Calculated properties

| Formula | Space group | Functional | Result | experiment |
|---|---|---|---|---|
| H-phase Ti2AlN | - | rev-vdW-DF2 | bulk modulus 160 GPa | bulk modulus = 169 GPa (MAX phase) |
| wurtzite beryllium oxide | - | r2SCAN+D4 | elastic constant C33 509 GPa; elastic constant C44 151 GPa; elastic constant C66 171 GPa | C33 = 494 GPa (bromellite), C44 = 147.7 GPa (wurtzite, 298 K, ultrasonic), C66 = 152 GPa (single crystal) |
| tetragonal Al1 Ge1 Nd1 | No. 109 | DFT-PBEsol | longitudinal speed of sound 5.10 km/s; transverse speed of sound 3.06 km/s; Debye temperature 360 K | - |
| orthorhombic rhenium(VII) oxide (Re2O7) | No. 19 | BEEF-vdW, with its ensemble's spread | energy of formation -1.6 eV/atom | formation enthalpy = -297.5 kcal/mol (298 K) |
| chalcopyrite copper gallium diselenide | - | PBEsol, at 300 K with vibrations, on the crystal relaxed again in that | volume 22 Å³/atom | volume = 21.76 Å³/atom (293 K, diffraction) |
| hexagonal cerium(III) oxide | - | BLYP | energy of formation -3.5 eV/atom | formation enthalpy = -429.31 kcal/mol, or -3.7233 eV/atom (hexagonal, 298.15 K, oxygen bomb calorimetry) |
| orthorhombic Ga1 Pd2 | No. 62 | r2SCAN0 | energy of formation -0.8 eV/atom | formation enthalpy = -193 kJ/mol (give or take 0.021, by high-temperature direct synthesis calorimetry) |
| ScMn2 Laves phase | - | r2SCAN+rVV10 | energy of formation -0.1 eV/atom | - |
| monoclinic yttrium chloride (YCl3) | No. 12 | DFT-r2SCAN | volume 32 Å³/atom | volume = 31.05 Å³/atom (diffraction) |
| ErAu | Pm-3m | vdW-DF-cx | lattice constant a 3.514 Å | a = 3.527 Å (diffraction) |
| orthorhombic samarium chromite | - | HSEsol | Debye temperature 565 K | - |
| perovskite potassium copper fluoride | No. 140 | PBE+D3 | spin moment of Cu 0.60 μB | ordered moment = 0.54 μB (tetragonal polytype, I4/mcm, for Cu) |